When Ge3Si3N8 in P-6, hexagonal is calculated with DFT-PBE, the cell parameter a is 7.886 Å and the c lattice constant is 3.015 Å.
We ran DFT-PBEsol on RuRhCoAl3 in Amm2, orthorhombic and found that its cell parameter a is 2.950 Å, its unit-cell edge length b is 4.130 Å and its c lattice constant is 12.37 Å.
We ran DFT-PBE on a 2D slab of GeSSe and found that its cell parameter a is 3.538 Å and its vertical distance between the top and bottom atoms is 2.907 Å.
We ran DFT-r2SCAN on Ga2AlAs3 in Imm2, orthorhombic and found that its cell parameter a is 4.014 Å, its unit-cell edge length b is 12.03 Å, its c lattice constant is 5.666 Å, its crystallographic density Dx is 4.749 g/cm3, its average nearest-neighbor distance is 2.454 Å and its shortest interatomic distance is 2.452 Å.
We ran DFT-PBEsol on O on the P site (site 2 of 3) in Ti6CP5 in P2/m, monoclinic (10% O) and found that its cell parameter a is 5.877 Å, its unit-cell edge length b is 3.342 Å, its c lattice constant is 8.341 Å, its avg. dopant–NN distance (6 neighbors) is 2.273 Å and its volume change per atom is -3.359 %.
When W substituting for Mo in A15 Mo3Si in Pm-3n (8.33% W) is calculated with DFT-PBEsol, the cell parameter a is 4.867 Å, the avg. dopant–NN distance (14 neighbors) is 2.827 Å and the volume change per atom is 0.266 %.
When Hf3TiN4 in I4/mmm, tetragonal is calculated with DFT-PBE, the cell parameter a is 4.482 Å and the c lattice constant is 8.949 Å.
When orthorhombic TiNiSi is calculated with DFT-PBEsol, the cell parameter a is 6.092 Å, the unit-cell edge length b is 3.624 Å, the c lattice constant is 6.953 Å, the crystallographic density Dx is 5.825 g/cm3, the average nearest-neighbor distance is 2.375 Å and the shortest interatomic distance is 2.283 Å. When TiNiSi (Pnma) is measured, a = 6.139 Å (powder, Guinier X-ray diffraction, on the paper's own axes).
When KLiTa2O6 in Pmm2, orthorhombic is calculated with DFT-PBEsol, the cell parameter a is 3.969 Å, the unit-cell edge length b is 7.935 Å, the c lattice constant is 3.980 Å, the crystallographic density Dx is 6.675 g/cm3, the average nearest-neighbor distance is 2.027 Å and the mean interatomic distance between lithium and its 4 nearest neighbouring atoms is 2.032 Å.
When In5P3As2 in R3m, rhombohedral is calculated with DFT-PBE, the cell parameter a is 4.275 Å, the c lattice constant is 52.38 Å, the crystallographic density Dx is 4.907 g/cm3, the average nearest-neighbor distance is 2.603 Å and the shortest interatomic distance is 2.580 Å.
We ran DFT-r2SCAN on Hf2Ti4C3N3 in P1 and found that its cell parameter a is 3.115 Å, its unit-cell edge length b is 5.393 Å and its c lattice constant is 8.176 Å.
We ran DFT-PBEsol on N on the O site (next to 2 Ir and 1 Ru) in RuIrO4 in Cmmm, orthorhombic (under -1.5% of biaxial strain in the (100) plane ({110} on the underlying tetragonal axes), 1 in 16) and found that its cell parameter a is 6.232 Å, its unit-cell edge length b is 6.376 Å, its c lattice constant is 3.087 Å, its avg. dopant–NN distance (3 neighbors) is 1.904 Å and its volume change per atom is 0.084 %.
We ran DFT-PBEsol on Sn on the Al site (site 3 of 7) in TaNbAl6 in C2/m, monoclinic (4.17% Sn) and found that its cell parameter a is 14.36 Å, its unit-cell edge length b is 3.845 Å, its c lattice constant is 9.384 Å, its avg. dopant–NN distance (12 neighbors) is 2.879 Å and its volume change per atom is 1.248 %.
We ran DFT-PBEsol on Pt on the Cr site in NaCrSe2 in R-3m, rhombohedral (14.3% Pt) and found that its cell parameter a is 3.730 Å, its c lattice constant is 20.25 Å, its avg. dopant–NN distance (6 neighbors) is 2.544 Å and its volume change per atom is 0.841 %.
When Se substituting for P (next to 4 Ga) in Ga6AlP2As5 in R3m (25% Se) is calculated with DFT-r2SCAN, the cell parameter a is 3.997 Å, the c lattice constant is 68.52 Å, the avg. dopant–NN distance (4 neighbors) is 2.531 Å and the volume change per atom is 2.455 %.
We ran DFT-PBEsol on PbSb2O6-type calcium metaantimonate and found that its cell parameter a is 5.277 Å, its c lattice constant is 5.020 Å, its crystallographic density Dx is 5.206 g/cm3, its average nearest-neighbor distance is 2.051 Å and its shortest interatomic distance is 2.008 Å. When CaSb2O6 (P-31m) is measured, a = 5.241, c = 5.022 Å.
We ran DFT (LDA) on pyrite copper disulphide and found that its cell parameter a is 5.657 Å, its crystallographic density Dx is 4.683 g/cm3, its average nearest-neighbor distance is 2.149 Å and its shortest interatomic distance is 2.028 Å. In the lab, it shows a = 5.79 Å (cubic, synthesised at high pressure) and a density of 4.24 g/cm³ (pyrite type).
When AlWRu in P3m1, trigonal is calculated with DFT-PBE, the cell parameter a is 2.826 Å, the c lattice constant is 6.525 Å, the crystallographic density Dx is 11.48 g/cm3, the average nearest-neighbor distance is 2.665 Å and the shortest interatomic distance is 2.662 Å.
When MoSTe in R3m, rhombohedral is calculated with r2SCAN+D3(BJ), the cell parameter a is 3.350 Å and the c lattice constant is 19.52 Å.
When VNbAs2Br2 in Cm, monoclinic is calculated with PBE+D3(BJ), the cell parameter a is 12.75 Å, the unit-cell edge length b is 3.378 Å, the c lattice constant is 5.838 Å, the crystallographic density Dx is 6.056 g/cm3, the average nearest-neighbor distance is 2.527 Å and the cell angle beta (conventional cell) is 98.42 deg.
When Sr4Bi2O in I4/mmm, tetragonal is calculated with DFT-PBE, the cell parameter a is 5.056 Å, the c lattice constant is 17.66 Å, the crystallographic density Dx is 5.769 g/cm3, the average nearest-neighbor distance is 2.905 Å and the shortest interatomic distance is 2.528 Å. Experiment gives it a = 4.995 Å (single crystal, 298 K, single-crystal X-ray diffraction).
We ran DFT-PBEsol on As on the Se site (site 3 of 5) in Cd6SSe5 in P3m1, trigonal (1 in 15) and found that its cell parameter a is 4.261 Å, its c lattice constant is 21.07 Å, its avg. dopant–NN distance (4 neighbors) is 2.580 Å and its volume change per atom is -0.160 %.
When CoCu in R-3m, rhombohedral is calculated with DFT-PBEsol, the cell parameter a is 2.461 Å and the c lattice constant is 12.44 Å.
We ran DFT-PBE on Ba2S3 in I41md, tetragonal and found that its cell parameter a is 6.098 Å, its c lattice constant is 16.14 Å, its crystallographic density Dx is 4.105 g/cm3, its average nearest-neighbor distance is 2.728 Å and its shortest interatomic distance is 2.110 Å. In experiments on it, a = 6.112, c = 15.95 Å (single crystal, X-ray diffraction) and the density is 4.13 g/cm³ (single crystal, X-ray density, X-ray diffraction).